Simulation summary

Sm8RhPd7Sb16 (#119) / r²SCAN (remark: 4f moments left out) / net spin moment: 0.00 μB per atom
Sr2Pt3Al5 (Ibam) / r²SCAN / volumetric mass density: 7.51 g/cc / formation energy with respect to competing phases: 59 meV atom⁻¹ / atomization energy per atom: 4.76 eV/atom / D(E_F): 0.38 per eV per atom
HgCd3As2Br2 (#51) / r²SCAN / net spin moment: 0.00 μB per atom
Ba3(BO3)2 (R-3c) / r²SCAN / formation enthalpy: -3.02 eV/atom
RbDyO2 (#166) / r²SCAN / average volume per atom: 17.1 A^3/atom [experimental value: volume = 16.96 Å³/atom (diffraction)]
Ca3AlN (Pm-3m) / r²SCAN / formation energy E_f of the most favorable swap defect between two different elements: 0.28 eV
W2AlC (#194) / r²SCAN / average volume per atom: 13.1 A^3/atom
Y3MgN2 (0001) surface (#194) / r²SCAN / specific surface energy: 0.91 J m-2
Fe8Co (#139) / r²SCAN / formation enthalpy: -0.06 eV/atom
Ca11Pt4In9 (#65) / r²SCAN / net spin moment: 0.00 μB per atom
SrMg (110) surface (#221) / r²SCAN / specific surface energy: 0.52 J m-2
SrIn2P2 (#194) / r²SCAN / net spin moment: 0.00 μB per atom
inverse spinel Zn2SnO4 (#95) / derived from HSE06, and from the study of doping limits (r²SCAN, against HSE06's band edges) / energy difference between the n-type and p-type doping limits: 2.30 eV
Ba24Zr5MoO36 (1-10) surface (#147) / r²SCAN / specific surface energy: 0.64 J m-2
HoClF2 (Pnma) / r²SCAN+rVV10 / average volume per atom: 14.4 A^3/atom
FeNiPt2 (#123) / r²SCAN / elongation of the crystal's equilibrium form: 1 / flatness of the equilibrium crystal habit: 1.021 / weighted surface energy of the Wulff shape: 2.02 J m-2 / formation energy of a 5-nanometer particle: -0.084 eV/atom / equilibrium morphology sphericity: 0.92
Pd5B2 (100) surface (#15) / r²SCAN / adsorption energy of intact H2S (r²SCAN): -0.81 eV
SrTe2 (Pa-3) / r²SCAN+rVV10 / modulus of rigidity: 7 GPa / Young's modulus: 20 GPa
LuScN2 (#166) / a fit to the RPA's screening (on r²SCAN's bands) / inverse screening length μ: 1.47 Å⁻¹
Fe3Ni3P2 (#5) / r²SCAN / computed VBM–CBM gap: 0.00 eV
Ca3Ga4O9 (Cmm2), (201) surface / r²SCAN / specific surface energy: 1.37 J m-2
Hf3TaFe8 (P3m1), (10-10) surface / r²SCAN / r²SCAN adsorption energy of H: -1.06 eV / r²SCAN adsorption energy of S: -3.61 eV / hydrogen adsorption energy minus sulfur adsorption energy with the r2SCAN meta-GGA functional: 2.55 eV
Ir7MoN16 (11-1) surface (#1) / r²SCAN / specific surface energy: 1.50 J m-2
Au9Si2O8(NO3) (P1) / r²SCAN / modulus of rigidity: 12 GPa / Young's modulus: 33 GPa